At the HSE06 level, AgIn2BiI6 (space group R3) shows a formation energy from the elements of -0.54 eV per atom.
According to TM, Ca₂IrRhN₂ (space group Pmmm) has a mean atomic volume of 15.9 Å³/atom.
At the sX-LDA level, CaLaZnIn (space group F4̄3m) shows a density of states within about 0.2 eV of the Fermi energy of 0.439 states/eV per atom and an average electron speed at the Fermi level of 4.997 10⁵ m/s.
At the PBEsol level, K₂InScS₄ (space group P3̄m1) (remark: without LO-TO splitting) shows a highest phonon wavenumber at q = 0 (without LO–TO splitting) of 345 cm^-1.
According to PBEsol, ordered ZnSe₀.₅Te₀.₅ (space group P3m1) has a computed minimum direct band gap of 0.468 eV. Measurements on ZnSe0.5Te0.5 (alloy, F-43m) find a band gap of 2.12 eV.
At the mTASK level, Na₂PH (space group I4mm) (at the lattice parameters of Na₂AsH) shows a computed bandgap energy of 3.63 eV.
According to HSE06, Ti2GaSn (space group I-4m2) has a C13 of 50.77 GPa, a C33 of 250.0 GPa, a C44 of 62.82 GPa, a Poisson's ratio (Hill) of 0.251, a longitudinal wave speed cL in a polycrystal of 5.717 km s⁻¹ and a shear sound speed (polycrystalline) of 3.297 km s⁻¹.
According to rVV10, La₂HfN (space group Immm) has a density of states within about 0.2 eV of the Fermi energy of 0.910 states/eV per atom and an average electron speed at the Fermi level of 2.943 10⁵ m/s.
According to LDA, RhIr₃ (space group Cmmm) has a computed bandgap energy of 0.00 eV.
At the r2SCAN level, carbon (space group Fd3̄m) (+1.5% (110) biaxial strain) (remark: without LO-TO splitting) shows a highest phonon wavenumber at q = 0 (without LO–TO splitting) of 1312 cm^-1. Measurements on unstrained C (diamond, Fd-3m) find a highest zone-centre phonon of 1332 cm⁻¹ (single crystal, T2g, Raman).
According to r²SCAN+rVV10, Mn₂B₂Si (space group Cmmm) (-0.8% (001) biaxial strain) has a density of states within about 0.2 eV of the Fermi energy of 0.345 states/eV per atom, a strain-induced change in total energy of 2.361 meV per atom and an average of the two in-plane principal stresses (tension taken as positive) of -5.726 GPa.
According to r2SCAN, RbScS₂ (space group P3̄m1) has a mean atomic volume of 24.6 Å³/atom. As measured, RbScS2 (R-3m) has a volume of 23.98 Å³/atom (293 K, diffraction).
At the GAM level, BeZn₃TeS₃ (space group R3m) shows a lowest q = 0 optical phonon frequency ν_opt (minus sign if imaginary) of 76.53 cm^-1, an average electronic part of the relative permittivity of 5.944 and a polarization-averaged long-wavelength refractive index of 2.438.
At the r2SCAN level, Sn₆S₅Se (space group C2/m) shows a mass density of 5.258 g/cm3, a mean nearest-neighbour distance of 2.855 angstrom, a cell parameter a of 7.149 angstrom, a b-axis length of 12.46 angstrom, a unit-cell parameter c of 7.163 angstrom and a β angle of the conventional unit cell of 109.6 degrees.
At the SevenNet-l3i5 (machine-learned potential) level, MnAg₈ (space group I4/mmm) (remark: not the ground state) shows a C44 of 32.01 GPa, a Poisson's ratio (Hill) of 0.394, a longitudinal wave speed cL in a polycrystal of 3.697 km s⁻¹, a shear sound speed (polycrystalline) of 1.550 km s⁻¹ and a Debye temperature derived from elastic moduli of 199.7 K.
According to RS-DDH, ZrPtS₄ (space group C2/m) has a computed bandgap energy of 0.99 eV.